Simulation summary

| Compound | Space group | Case | Method | Remark | Result | observed |
|---|---|---|---|---|---|---|
| Li3SbAs2O9 | P-3 | (0001) surface | band alignment in G0W0 (on r²SCAN's bands) | - | quasiparticle ionisation energy (IE) from G_0W_0 8.42 eV; G0W0 electron affinity of the most stable surface 2.24 eV | - |
| AcGe | Cmcm | - | DFT-r2SCAN | - | cell volume per atom 30.3 Å3/atom | - |
| V3Cu4 | I4/mmm | (001) surface | DFT-r2SCAN | - | electron work function 3.82 eV | - |
| AgNiF3 | Pnma | - | DFT-r2SCAN | - | heat of formation -1.83 eV/atom | - |
| Ni3V2O8 (nickel orthovanadate) | Cmce | - | DFT-HSE06 | the magnetic order is undecided | maximum local magnetic moment 1.70 μ_B; saturation magnetisation μ_0M_s 0.17 T; energy of the lowest non-ferromagnetic order relative to the ferromagnetic state 0.0 meV per magnetic atom | ordered moment 2.4 μB (single crystal, for Ni, 0.1 K, single-crystal neutron diffraction) |
| Ce4Ir3 | I-43d | - | DFT-r2SCAN | the magnetic order is undecided | magnetic moment 0.44 μB/atom | - |
| AcMgFe7Sc15S32 | R3m | - | DFT-r2SCAN | - | D_calc 3.27 g/cc; energy relative to the most stable decomposition products 55 meV atom⁻¹; cohesion energy 5.18 eV/atom | - |
| Li4CaO | P3m1 | - | DFT-r2SCAN | - | magnetic moment 0.00 μB/atom | - |
| AgBiOS | P4/nmm | - | DFT-HSE06 | - | calculated electronic band gap 1.37 eV | band gap 1.5 eV (tetragonal ZrSiCuAs type, powder, diffuse reflectance UV-Vis) |
| Li3Ba3CuZnGe2SiS12 | P1 | - | DFT-r2SCAN | - | D_calc 3.46 g/cc; energy relative to the most stable decomposition products 43 meV atom⁻¹; cohesion energy 4.11 eV/atom | - |
| CsLa8AlTi3Ta8O40 | P-1 | - | DFT-r2SCAN | - | bulk modulus K 37 GPa | - |
| Cu5TaO6 | C2/c | - | r²SCAN+U+rVV10 | - | cell volume per atom 11.8 Å3/atom | - |
| trigonal GST147 | - | - | G0W0 from r²SCAN | - | one-shot GW band gap 0.59 eV | GeSb4Te7 (amorphous): optical gap 0.5 eV (film, optical transmission) |
| Cs9AlTe2F8 | P-3m1 | - | DFT-HSE06 | - | calculated smallest direct gap 2.15 eV; bandgap calculated with spin–orbit coupling (SOC) 1.93 eV; D_calc 4.43 g/cc; energy relative to the most stable decomposition products 52 meV atom⁻¹ | - |
| Zn23Be8PdTe32 | C2 | - | HSEsol | - | bandgap calculated with spin–orbit coupling (SOC) 0.50 eV; D_calc 5.70 g/cc; energy relative to the most stable decomposition products 34 meV atom⁻¹ | - |
| NaBeN | P4/nmm | - | DFT-HSE06 | - | calculated smallest direct gap 3.01 eV | - |
| Cd2Cr3IrS8(0 1 0) slab | C2/m | - | DFT-r2SCAN | - | r2SCAN molecular adsorption energy of H2 -0.57 eV | - |
| LaAcN2 | Pmm2 | (010) surface | r²SCAN+rVV10 | - | semilocal EA 1.84 eV; ionization potential (semilocal DFT) 2.44 eV | - |
| In2AsO4I | P-1 | - | DFT-HSE06 | - | calculated smallest direct gap 3.01 eV; bandgap calculated with spin–orbit coupling (SOC) 2.93 eV | - |
| MgCoO3 | P-1 | - | r²SCAN+U | - | calculated electronic band gap 1.58 eV | - |
| Ac2Pd6Si | R-3m | - | DFT-r2SCAN | - | cell volume per atom 19.7 Å3/atom | - |
| PbS | P-6m2 | - | rev-vdW-DF2 | - | weighted surface energy of the Wulff shape 0.44 J/m²; flatness of the Wulff construction 1; elongation of the Wulff polyhedron 1.08; equilibrium morphology sphericity 0.97; nanoparticle formation energy (size 5 nm) -0.461 eV/atom | - |
| Nb2Si | P6222 | - | DFT-r2SCAN | - | G-modulus 118 GPa; Young's modulus 297 GPa | - |
| Mg6Zn8Ti9O32 | R-3m | - | r²SCANh | - | heat of formation -2.83 eV/atom | - |
| LaMn2AsN | Cmcm | - | DFT-r2SCAN | - | bulk modulus K 102 GPa | - |
| YAlO3 (yttrium monoaluminate) | Ia-3 | - | DFT-r2SCAN | - | G-modulus 89 GPa; Young's modulus 228 GPa | - |
| TlBi7Sc8(BO3)16 | R-3 | - | r²SCANh | - | magnetic moment 0.00 μB/atom | - |
| Sb2O3 (antimony sesquioxide) | P2_1/c | - | DFT-r2SCAN | - | cell volume per atom 18.3 Å3/atom | Sb2O3 (Fd-3m): volume 17.10 Å³/atom (diffraction) |
| ScAl3N4 | Pmn21 | interstitial Cu | the study of a defect (r²SCAN, against HSE06's band edges) | - | defect formation energy for a midgap Fermi level, minimized over the allowed atomic chemical potentials 3.99 eV; E_f(Cu_i) at E_F = E_VBM + E_g/2 with μ_Cu at its elemental value 3.99 eV | - |
| ScGaO3 | Pnma | - | r²SCAN+rVV10 | - | heat of formation -3.02 eV/atom | - |
| Sc3SbTe3 | Pm-3m | - | r²SCAN+rVV10 | - | bulk modulus K 62 GPa | - |
| Co2Ge3SbO12 | Cmm2 | - | r²SCAN+U | - | magnetic moment 0.00 μB/atom | - |